DFT results

## cubic SrVO3 (space group Pm-3m), no spin
DFT (PBEsol) results
unit-cell edge length a: 3.812 Å
density ρ: 5.593 g/cm^3
average nearest-neighbor distance: 2.064 Å
observed: SrVO3 (Pm-3m): a = 3.85 Å (polycrystal, 80% dense, 295 K, powder X-ray diffraction)

## S7 Se1 Sn2 Ti2 (space group P3m1)
rev-vdW-DF2 results
ΔHf: -0.92 eV/atom

## α-tin
GFN1-xTB (tight binding) results
average volume per atom: 34.4 Å^3/atom
observed: volume 34.19 Å³/atom (diffraction)

## C2 Ge2 Si1 (space group R3m)
PET-MAD-S 1.6 (machine-learned potential) results
average volume per atom: 13.2 Å^3/atom

## Al1 Be2 Ga1 Ir4 (space group R-3m), +1.6% (0001) biaxial strain
PET-OMat-S (machine-learned potential) results
average volume per atom: 12.8 Å^3/atom

## Ba2 Cu1 O6 Te1 (space group I4/mmm), +3% (110) biaxial strain
DFT (PBEsol) results
remark: doubtful
electronic DOS in a window of about ±0.2 eV centered on the Fermi energy: 0.226 states/eV per atom
spin polarisation in the vicinity of the Fermi level: -32.06 %

## Hf1 Se5 W1 (space group I4mm), at a pressure of 2 GPa
DFT (PBE) results
unit-cell edge length a: 6.841 Å
c: 11.55 Å
density ρ: 4.650 g/cm^3
average nearest-neighbor distance: 2.392 Å
d_min(W–first shell): 2.314 Å
maximum first-shell W–neighbour separation r_max: 2.418 Å

## Al4PSb3 (space group Pmm2)
DFT (PBEsol) results
computed bandgap: 0.52 eV

## C3 Si3 Ta5 Ti1 (space group Cm)
DFT (PBEsol) results
unit-cell edge length a: 19.34 Å
b-axis lattice constant: 3.129 Å
c: 5.534 Å
density ρ: 10.91 g/cm^3
average nearest-neighbor distance: 2.236 Å
angle β between the conventional lattice vectors a and c: 102.9 °

## K1 La1 O6 Sn2 (space group P4/mmm), uniaxial [001] strain of +1.5%
SevenNet-l3i5+D3(BJ) (machine-learned potential) results
elastic strain energy: 2.266 meV atom⁻¹
σ (uniaxial, tension positive): 3.474 GPa

## cubic zinc sulfide
DFT (PBEsol) results
static dielectric constant ε0: 9.0
observed: static permittivity 8.9 (300 K, oscillator fit to infrared reflectivity)

## Ta2W2Se5Te3 (space group P3m1), -1.5% biaxial strain in the (0001) plane
r2SCAN meta-GGA results
computed bandgap: 0.00 eV

## Re1 S4 V1, 2D sheet, biaxially strained in plane by -1%
BLYP results
hole effective mass mh* harmonically averaged over directions: 2.536 m_0

## Ba2ZrMoO6 (space group Fm-3m), -2.4% uniaxial strain along [111]
DFT (PBEsol) results
net spin moment: 0.05 μB per atom

## Al2 P1 Sb1 (space group P-4m2)
rev-vdW-DF2 results
remark: without LO-TO splitting
highest phonon wavenumber at q = 0 (without LO–TO splitting): 373 cm⁻¹

## cadmium telluride (CdTe), uniaxial [111] strain of -1.2%
r2SCAN meta-GGA results
average volume per atom: 35.1 Å^3/atom
observed: unstrained CdTe (F-43m): volume 34.01 Å³/atom (diffraction)